Calculated properties

RPBE gives CuGeAsSe(0001) surface in R3m a ΔE_CO* (RPBE) of -0.57 eV. r²SCAN gives Ti5MoN6 in P63/mmc a formation energy per atom of -1.66 eV atom⁻¹. the study of a defect (r²SCAN+rVV10, against HSE06's band edges) gives the F interstitial (Fᵢ) in Cd₂Hg₂MgSe₅ in I4̄m2 an E_form (mid-gap Fermi level, growth conditions favoring the defect) of 1.19 eV and a midgap interstitial formation energy E_form relative to the elemental phase of -3.18 eV. r²SCAN predicts that a neutral O monovacancy (VO) in WSiO₅ in Pnma has a net magnetic moment of the vacancy supercell relative to the pristine supercell of 0.99 Bohr magnetons. r²SCAN+rVV10 gives BiSc₂O in P4/nmm a magnetic moment of 0.24 Bohr magnetons per atom. PBEsol against the same mixture relaxed again gives cubic BiAuCa (compare: mixture) a PBEsol decomposition energy ΔE_decomp (compound minus competing-phase mixture) of -89 meV atom⁻¹. RPBE gives NiAs-type PdTe(101̄0) surface a RPBE adsorption energy of H of 0.34 eV. r²SCAN+U predicts that WRb₂F₆ in P3̄m1 has an average volume per atom of 16.7 Å3/atom. a learned potential predicts that Pd₅CuSe₈ in F4̄3m (pair: Cu Pd) has an energy cost of the most favorable two-atom site exchange from a machine learning interatomic potential, in cells relaxed by that potential and not by DFT of 0.02 eV and a ΔE of the lowest-energy other atomic arrangement vs. the reference crystal by machine-learning force field (minimal cells, or any cell if clearly more stable than the reference, MLFF-relaxed and not DFT-relaxed) of 56 meV atom⁻¹. a search for surface states (r²SCAN+rVV10) gives chalcopyrite MgGeAs₂ (face: (1 0 2)) a theoretical energy range of the band gap covered by surface states of 0.45 eV, a theoretical energy by which filled surface states extend into the bandgap of 0.01 eV and a theoretical energy depth to which empty surface states extend into the bandgap of 0.43 eV. r²SCAN, against HSE06's band edges predicts that As on Ge's site in Ca2Ge7O16 in P-4b2 has a donor level below the CBM of 1.40 eV and a deepest defect level measured from the nearest band edge of 1.40 eV. r²SCAN predicts that the (331) surface of Zr4Zn2O in Fd-3m has a specific surface energy of 1.90 J/m^2. HSE gives Be2Ge2As3P in C2 a magnetic moment of 0.00 Bohr magnetons per atom. r²SCAN predicts that Ru₂YP₂ in I4/mmm has an average volume per atom of 15.6 Å3/atom. r²SCAN gives Cr₂Na₂O₇ in P1̄ a modulus of rigidity (G) of 11 GPa and an elastic modulus (E) of 29 GPa. HSE predicts that V₂SiO₅ in P1̄ (remark: the magnetic order is undecided) has a maximum on-site magnetic moment of 1.54 Bohr magnetons, a magnetisation μ0M of 0.00 T and an energetic preference for ferromagnetism over the lowest-lying alternative ordering of -41 meV per magnetic atom. Experimentally, SnO2 (P42/mnm) has an ionisation energy of 8.6 eV and an electron affinity of 4.3 eV. r²SCAN+rVV10 gives rutile SnO₂(110) surface an ionization potential (semilocal DFT) of 8.23 eV and an electron affinity (semilocal DFT) of 6.76 eV. r²SCAN, against HSE06's band edges predicts that a Co substitutional on Lu (CoLu) in orthorhombic Mo₃Lu₂O₁₂ has a donor level below the CBM of 4.18 eV, an EA − EV of 2.76 eV and a deepest defect level measured from the nearest band edge of 2.73 eV. Measurements on As2O3 (P21/c) find a volume of 15.30 Å³/atom (diffraction). r²SCAN+rVV10 predicts that As₂O₃ in P2₁ has an average volume per atom of 15.9 Å3/atom. r²SCAN+rVV10 predicts that TlTeF₅ in Pnma has a bulk elastic modulus of 24 GPa. Experiment gives PbS (Fm-3m) a density of 7.5973 g/cm³ (cubic). vdW-DF3-opt2 gives galena (PbS) a ρ of 7.53 g/cm³ and an energy relative to competing phases of -314 meV atom⁻¹. BEEF-vdW, on RPBE's structures gives NiHf₂Si₂(201̄) surface in C2/m an adsorption energy ΔE_O calculated with the BEEF-vdW functional of -1.83 eV, an adsorption energy ΔE_C calculated with the BEEF-vdW functional of 1.47 eV and a BEEF-vdW adsorption energy of C relative to that of O of 3.30 eV. r²SCAN predicts that MoP₂ in Cmc2₁ has a formation energy per atom of -0.56 eV atom⁻¹. In experiments on PuGe3 (Pm-3m), the density is 10.07 g/cm³ (AuCu3 type, X-ray). r²SCAN predicts that PuGe₃ in Pm3̄m has a ρ of 9.94 g/cm³, an energy relative to competing phases of 17 meV atom⁻¹, an E_coh of 4.11 eV atom⁻¹ and an electronic DOS g(EF) of 0.79 per eV per atom. r²SCAN gives NiNb in R3̄m an equilibrium crystal shape (ECS) elongation of 1, a flatness of the Wulff polyhedron of 1.06, a Wulff area fraction of the main facet family of 27 %, an average surface energy γ_avg of the Wulff particle of 2.56 J/m^2, a formation energy E_f of 5 nm NPs of 0.068 eV atom⁻¹ and a sphericity Ψ of the equilibrium particle shape of 0.98. r²SCAN predicts that the (001) surface of Y4In2O in P21/m has a specific surface energy of 1.02 J/m^2. Experiment gives CaMoO4 (I41/a) a volume of 12.98 Å³/atom (diffraction). r²SCAN+rVV10 gives scheelite-type CaMoO4 in I41/a an average volume per atom of 12.7 Å3/atom. r²SCAN gives MnW₂B₂(201) surface in P4/mbm a specific surface energy of 3.14 J/m^2. r²SCAN predicts that YZrRu2 in P4/mmm has an average volume per atom of 18.4 Å3/atom. r²SCAN predicts that Ga₃RuY in Pm3̄m has a magnetic moment of 0.00 Bohr magnetons per atom. r²SCAN+rVV10 gives TiCu₃S₄ in I4̄2m a magnetic moment of 0.11 Bohr magnetons per atom. r²SCAN+U, scaled to measurement predicts that ZnGeF6 in R-3 has a photoluminescence (PL) emission energy of divalent manganese from r2SCAN with a Hubbard U correction of 2.23 eV.